Simulation summary

Q: What does r²SCAN+rVV10 give for tetragonal Sr₂Sc₂Sn₂O (strontium scandium tin oxide) (space group I4/mmm)?
A: The E_f is -1.57 eV per atom.

Q: What does r²SCAN+rVV10 give for orthorhombic Rb₂Cu₂ZrTe₄ (rubidium copper zirconium telluride) (space group C222)?
A: The E_f is -0.88 eV per atom.

Task: estimate the r2SCAN result for tetragonal intermetallic UNi₈ (space group I4/mmm).
Answer: E_f -0.09 eV per atom

Q: What does r2SCAN give for monoclinic CaLa₂CoO₆ (calcium lanthanum cobalt oxide) (space group P2₁/c)?
A: The E_f is -2.82 eV per atom.

In experiments on Ag5Cd8 (I-43m), the formation enthalpy is -76.1 kJ/mol (298 K).
Q: What does r2SCAN give for cubic intermetallic Ag₅Cd₈ (space group I4̄3m)?
A: The E_f is -0.06 eV per atom.

In the lab, Ti2N (P42/mnm) shows a formation enthalpy of -397.4 kJ/mol, or -1.373 eV/atom (handbook value quoted as experimental).
Task: estimate the r²SCAN+rVV10 result for delta′-dititanium nitride (space group I4₁/amd) (nonmagnetic calculation).
Answer: E_f -1.49 eV per atom

Task: estimate the r2SCAN result for ThCu5Sn (space group Pnma).
Answer: E_f -0.23 eV per atom

Task: estimate the HSE06 result for tetragonal ZnBeGe₂As₄ (space group I4̄2m).
Answer: E_f -0.22 eV per atom

Task: estimate the HSE06 result for double perovskite barium indium niobate.
Answer: E_f -2.70 eV per atom

Q: What does r2SCAN give for LuWN3 (space group R3c)?
A: The E_f is -1.14 eV per atom.

Task: estimate the r2SCAN result for tetragonal LaScSi (lanthanum scandium silicide) (space group I4/mmm) (nonmagnetic calculation).
Answer: E_f -0.68 eV per atom

Task: estimate the r²SCAN+rVV10 result for CeNiSi2 (space group Cmcm).
Answer: E_f -0.85 eV per atom